Compound	Space group	System	Functional	Remark	Result	experiment
ScTaO4	P21	(001) surface, 10.3 Å slab	DFT (PBEsol)	-	theoretical E_g (direct) 3.358 eV	-
Tl2HgSe2	Pbam	-	N12	-	mean atomic volume 32 Å^3/atom	-
In3Ga5P2As6	P1	Zn replacing In (site 3 of 3), substitution level 1/6	DFT-LDA	doubtful: it includes the strain energy of another functional's geometry	substitution energy E_sub 0.2 eV	-
Al2S2Se	C2/m	isolated sheet, number of layers: 1	rVV10	-	m_e* 0.75 m0	-
Hf3TiN4	Cmmm	Zr replacing Hf (site 2 of 2), 16.7% Zr-doped	r2SCAN meta-GGA	-	lattice parameter a 6.306 Å; unit cell dimension b 8.925 Å; c 3.161 Å; ⟨d⟩ from the doped site to its 6 NNs 2.281 Å; volume change per atom 0.402 %	-
CuCd6InO8	P-42m	Na replacing Cd (site 3 of 3), substitution level 1/12	HSE06 hybrid DFT	-	substitution energy E_sub -1.2 eV	-
C40 CrSi2	P6222	Co substituting for Si, 1 in 18	DFT-LDA	doubtful: the moment doesn't fit the electron count, so bands are partly filled on this k-mesh	theoretical E_gap (HOMO-LUMO) 0.000 eV	-
NaNbO3	R3c	Hg replacing Na, substitution level 1/8	DFT-LDA	doubtful: it includes the strain energy of another functional's geometry	substitution energy E_sub 4.5 eV	-
AlNbO4	C2/c	(010) surface, 10.1 Å film	r2SCAN meta-GGA	-	electron affinity 4.0 eV	-
ThCr2Si2-type BaRu2As2	-	(101) surface, 3.9 Å slab	r2SCAN meta-GGA	-	theoretical E_g 0.2 eV	bulk BaRu2As2 (I4/mmm): band gap 0 eV (metallic, no gap)
Bi3InSb2Te9	Cm	isolated sheet, number of layers: 1	r2SCAN+D3(BJ)	-	theoretical E_g 0.8 eV	-
CuInSi2O6	R3	Sb replacing Si (site 1 of 2), substitution level 1/8	HSE06 hybrid DFT	doubtful: a missing or small moment may come from starting with too little spin, or none	theoretical maximum bandgap in the neighbourhood of the Fermi energy 1.099 eV; theoretical E_gap (HOMO-LUMO) 0.000 eV	-
ZrPdSi	Pnma	As replacing Si, substitution level 1/8	DFT (PBEsol)	-	theoretical E_gap (HOMO-LUMO) 0.000 eV	-
RhNi3	P63/mmc	(0001) surface, 8.2 Å film	r2SCAN meta-GGA	-	theoretical E_g 0.0 eV	-
TiAgIn	-	slab model of the (11-20) surface, ≈9-Å-thick layer	HSE06 hybrid DFT	-	theoretical E_g 0.0 eV	-
Zr2Fe2In	P4/mbm	Na replacing Zr, substitution level 1/12	PBEsol+DMFT	-	largest long-lived d-shell local moment in the paramagnetic state 1.580 μB; largest instantaneous d-shell magnetic moment 2.209 μB	-
MnRuNiGa	F-43m	-	HISS	-	D(E) averaged from about 0.4 eV below to about 0.4 eV above E_F 0.287 states/eV per atom; spin polarization near E_F 16.57 %; maximum atom-resolved spin moment 4.120 μB	-
TiVMoPt	F-43m	(110) surface, 6.5 Å slab	DFT (PBEsol)	-	D(E) averaged from about 0.2 eV below to about 0.2 eV above E_F 1.032 states/eV per atom	-
HgPH3	P21/m	isolated sheet, number of layers: 2	DFT-LDA	-	electron affinity 3.1 eV	-
GaAlB2As4	Amm2	Pb replacing Ga, substitution level 1/4	DFT (PBEsol)	-	substitution energy E_sub 2.4 eV	-
AcPtI	-	isolated sheet	HISS	-	theoretical maximum bandgap in the neighbourhood of the Fermi energy 0.967 eV; theoretical E_gap (HOMO-LUMO) 0.967 eV	-
CoNiCuSi	F-43m	-	DFT (PBEsol)	doubtful	maximum atom-resolved spin moment 0.000 μB; spin polarization near E_F -0.96 %	-
Sr2Ti2Sb2OF2	I4/mmm	-	rev-vdW-DF2	-	D(E) averaged from about 0.4 eV below to about 0.4 eV above E_F 0.355 states/eV per atom	-
Ti4C2AsSe	P-6m2	neutral native Se interstitial, 32-atom simulation cell	DFT (PBEsol)	-	D(E) averaged from about 0.4 eV below to about 0.4 eV above E_F 0.372 states/eV per atom	-
HgZn2Te3	C2	Ga substituting for Hg, 1 in 4	r2SCAN meta-GGA	-	theoretical maximum bandgap in the neighbourhood of the Fermi energy 0.232 eV; theoretical E_gap (HOMO-LUMO) 0.000 eV	-
Nb2AlSb3	P-4m2	neutral Sb interstitial, 24-atom cell, from the pure elements	OFR2	doubtful: it includes the strain energy of another functional's geometry	E_form 5.5 eV	-
MnFe2Ni	R-3m	-	DFT (PBEsol)	doubtful	bulk modulus 221 GPa	-
WP2	Cmc21	-	AM05	-	D(E) averaged from about 0.4 eV below to about 0.4 eV above E_F 0.188 states/eV per atom	-
La8Ge5Sb	I-4	neutral native La interstitial, 28-atom simulation cell	HSE06 hybrid DFT	-	D(E) averaged from about 0.4 eV below to about 0.4 eV above E_F 0.550 states/eV per atom	-
Sr3Mg2Au3Sn	Amm2	-	r2SCAN+D3(BJ)+SOC	-	theoretical E_g 0.0 eV	-
La6Ga2NO	I4/mmm	Zr substituting for La, 1 in 18	DFT (PBEsol)	-	D(E) averaged from about 0.4 eV below to about 0.4 eV above E_F 0.657 states/eV per atom	-
Mg2CdZnTe4	Amm2	Cu replacing Cd, substitution level 1/4	HSE06 hybrid DFT	-	theoretical maximum bandgap in the neighbourhood of the Fermi energy 1.933 eV; theoretical E_gap (HOMO-LUMO) 0.000 eV; cell spin magnetic moment 1 μB; maximum atom-resolved spin moment 0.183 μB	-